Calculated properties

According to r2SCAN meta-GGA, an O atom (neighbours Zn at 2.09 Å (which has 5 O), In at 2.14 Å (5 O), In at 2.15 Å (4 O), In at 2.15 Å (5 O); 2.48 Å from the defect) at an O vacancy holding two H (charge 0; as two H on metals; the missing O was bonded to 3 In and 1 Zn; nearest metals Zn at 1.9 Å, In at 2.2 Å, In at 2.2 Å, In at 2.3 Å and Zn at 3.0 Å) in amorphous InGaZnO₄ (a-InGaZnO₄) (remark: such values missed their lab check; a learned potential made the glass) has a nuclear quadrupole coupling constant C_Q of ¹⁷O of 1.64 MHz and an electric field gradient asymmetry parameter of 0.62.
According to r2SCAN meta-GGA, wurtzite ZnO with Mg on 33.3% of the cation sites (stress-free, one quasi-random Zn32Mg16O48 cell, single domain) (remark: not checked against measurements) has a piezoelectric constant e33 of 1.39 C m⁻², a piezoelectric constant e31 of -0.63 C m⁻², a piezoelectric constant e15 of -0.46 C m⁻² and an effective e31 of a clamped film of -1.37 C m⁻².
At the scalar-relativistic MP2 level, a single gas-phase pair of neutral Ag and Ir atoms (lowest electronic state found, head-on collision, by centre-of-mass energy) (remark: not checked against measurements; lacks spin-orbit coupling, which matters here) shows a minimum approach distance at an energy of 1 eV of 1.995 Å, a minimum approach distance at an energy of 3 eV of 1.900 Å, a minimum approach distance at an energy of 10 eV of 1.711 Å, a minimum approach distance at an energy of 30 eV of 1.482 Å and a minimum approach distance at an energy of 100 eV of 1.218 Å.
At the PBEsol ΔSCF on r2SCAN+rVV10 geometries level, a Si atom (bonded to 3 C and Cl) of intact adsorbed SiMe3Cl on pristine α-Al₂O₃(0001) (coverage 0.73 per nm²) (remark: not checked against measurements; at best metastable, as a reacted form is lower) shows a shift of the silicon 2p3/2 binding energy from that of silicon bonded to 3 C and one Cl in trimethylsilyl chloride vapour of 0.08 eV.
According to r2SCAN meta-GGA, Si at the Mo(110)/TaN(0001) coincidence interface with Ta-terminated WC-type TaN (one solute atom per 1.05 nm², matched at 15:14 surface cells, rotated by 0.4°, TaN strained by 1.4% and -0.7%) (remark: not checked against measurements; an idealized interface, with no sites tried inside the TaN; the host has moments that may be an artifact) has a solute segregation energy to the free TaN fracture surface relative to a substitutional site in bulk Mo (negative if bound) of -0.34 eV.
According to CCSD(T)//ωB97X-D3(BJ), the gas-phase dissociative electron attachment e⁻ + SiH2(OMe2) → SiH(OMe2) + H⁻ (remark: not checked against measurements) has a thermochemical onset at 0 K of 2.59 eV.
According to transition-state theory on ωB97M-V//r2SCAN+rVV10, the reaction O-SiH(NMe2)2* + H2O → O-SiH(NMe2)(OH)* + HNMe2 (co-reactant's ligand exchange; following O-H* + SiH(NMe2)3 → O-SiH(NMe2)2* + HNMe2; the grafted Si is bonded to one O of the surface) on SiO₂(101) surface (α-cristobalite) bearing 4.9 OH/nm² as single silanols (1.63 nm² cell) (remark: r2SCAN+rVV10 missed its lab check on barriers; a higher saddle may lie on the way) has a lg(r/s⁻¹) per free surface site, gas → TS, 1 Torr, 100 °C of -2.5, a lg(r/s⁻¹) per free surface site, gas → TS, 1 Torr, 200 °C of -1.8, a lg(r/s⁻¹) per free surface site, gas → TS, 1 Torr, 300 °C of -1.4, a lg(r/s⁻¹) per free surface site, gas → TS, 1 Torr, 400 °C of -1.0, a log10 k_ads→TS (k in s⁻¹) at 100 °C of 0.3 and a log10 k_ads→TS (k in s⁻¹) at 200 °C of 2.8.
According to DFT (PBEsol), tetragonal YRh₂Si₂ (I4/mmm, No. 139) has a unit-cell parameter a of 4.0125 Å and a c-axis length of 9.9197 Å. As measured, it has a = 4.018, c = 9.897 Å (powder, X-ray diffraction).
At the r2SCAN+rVV10//rev-vdW-DF2 level, SiHBr adsorbed on Si-terminated C49-TiSi2(021) (axes a < c < b) (remark: the same calculation in rev-vdW-DF2 missed its lab check; some starts fell apart, so it may be short-lived) shows a formation energy (gas-phase references: SiH₄, HBr, H₂) of -1.65 eV.
At the r2SCAN meta-GGA level, the Σ17 (410)[001] symmetric tilt grain boundary in rutile SnO2 (remark: a lower structure may exist; may depend on the cell's size) shows a shortest O-O distance of 2.54 Å, a shortest O-Sn distance of 1.99 Å and a shortest Sn-Sn distance of 3.04 Å.
At the transition-state theory on optB88-vdW//r2SCAN+rVV10 level, the reaction Hf(NMe2)4 → C8H23HfN4* + H* (by C-H scission; Hf(NMe2)4 = tetrakis(dimethylamido)hafnium) at a full inhibitor layer of aniline (bound by aniline → C6H6N* + ½ H2; 4.3 per nm²) on bare NiAl(110) (0.92 nm² cell, gas at 10 Pa) (remark: not checked against measurements; a higher saddle may lie on the way; an unconfirmed saddle; the inhibitors move aside, over an unknown barrier; with estimated vibrations) shows a log10 of the net turnover frequency in s⁻¹ at 150 °C, neglecting competing reactions of -31.8, a log10 of the net turnover frequency in s⁻¹ at 250 °C, neglecting competing reactions of -27.0 and a log10 of the net turnover frequency in s⁻¹ at 350 °C, neglecting competing reactions of -23.7.
According to ωB97M(2)//PBE0-D3(BJ), the gas-phase reaction cyclo[C(CCH)CHCHCHCHCH] → cyclo[C(CCH)CHCCHCHCH] + H has a molar enthalpy of reaction at 298 K of 476.1 kJ/mol.